How well do first-principles methods describe Pr3Si2O7Cl3 (P21)?

Volume: calculated: r2SCAN+rVV10 15.85 Å³/atom; DFT (r2SCAN) 16.06 Å³/atom | measured: 15.72 Å³/atom (diffraction)